{"formula": "C9H6AuClN3PS3", "sg": "No. 2", "case": "P = 2 GPa", "xc": "BLYP+D3(BJ)", "directionally averaged hole effective mass (harmonic mean) [m₀]": 1.916}
{"formula": "Cd2NiC10N4O8H14Cl4", "sg": "No. 2", "xc": "r2SCAN+rVV10", "formation energy per atom [eV atom⁻¹]": -0.70}
{"formula": "SnO2", "sg": "No. 122", "xc": "DFT-LDA", "remark": "doubtful: it relaxed to a cell whose proportions differ from the given one's by over 8%", "arithmetic mean of the Voigt and Reuss shear moduli [GPa]": 3.59, "Young's modulus E in the Hill approximation [GPa]": 9.51, "C11 [GPa]": 36.46, "C12 [GPa]": 0.84, "C13 [GPa]": 7.35, "expt.": "SnO2 (P42/mnm): shear modulus = 101.8 GPa (single crystal, average of measured elastic constants), Young's modulus = 263 GPa (298 K)"}
{"formula": "K2TlInSb2", "sg": "Cm", "xc": "mBEEF", "formation energy per atom [eV atom⁻¹]": -0.40}
{"formula": "HgLiRbSe2", "sg": "No. 119", "xc": "vdW-DF3-opt2", "directionally averaged hole effective mass (harmonic mean) [m₀]": 0.222}
{"formula": "Sn2Cu2Ba", "sg": "No. 129", "xc": "r2SCAN-L", "remark": "doubtful", "mean density of states in a window of roughly ±0.2 eV centred on E_F [states/eV per atom]": 0.554}
{"formula": "Cr3Fe3Ge2", "sg": "R32", "xc": "GGA-PBEsol", "density [g/cc]": 8.567, "mean nearest-neighbor separation [Å]": 2.306, "lattice parameter along the a axis [Å]": 6.332, "cell parameter along the c axis [Å]": 7.850, "average distance from the Fe site to its 14 nearest neighbors [Å]": 2.617}
{"formula": "PbCs2Cl5Br", "sg": "No. 107", "xc": "DFT-LDA", "remark": "doubtful", "directionally averaged hole effective mass (harmonic mean) [m₀]": 1.334}